First-principles data

- orthorhombic Ge1 Ir1 Pd5 Si2 in Amm2, #38: r²SCAN d_max from Si to its first coordination shell 2.941 Å
- cubic ZrO2 in Fm-3m: WC calculated E_g 3.34 eV; vs experimental value: band gap = 5.8 eV (cubic fluorite, indirect)
- orthorhombic Ge1 Si1 in Pmma, #51, +3% (010) biaxial strain: LDA (remark: without LO-TO splitting) highest-frequency Γ mode without LO–TO splitting 451 cm^-1; vs experimental value: Si0.5Ge0.5 (diamond-type random alloy, Fd-3m): highest zone-centre phonon = 490 cm⁻¹ (film, 300 K, Raman scattering)
- B2 nickel monosilicide in Pm-3m, #221: SCAN near-Fermi-level density of states (DOS, window half-width ≈ 0.2 eV) 0.243 states/eV per atom, average electron speed at the Fermi level 7.283 10⁵ m/s